LiUN2 (I41/amd): theory against experiment

Lattice constant a
- expt.: 4.391 Å (diffraction)
- calculated, GGA-PBEsol: 4.324 Å

Volume
- expt.: 13.31 Å³/atom (diffraction)
- calculated, r²SCAN: 13.35 Å³/atom
- calculated, SevenNet-l3i5 (machine-learned potential): 13.25 Å³/atom
- calculated, GGA-PBE: 13.24 Å³/atom
- calculated, PET-OMat-S (machine-learned potential): 13.31 Å³/atom
- calculated, GGA-PBEsol: 12.87 Å³/atom

Lattice constant c
- expt.: 11.044 Å (diffraction)
- calculated, GGA-PBEsol: 11.02 Å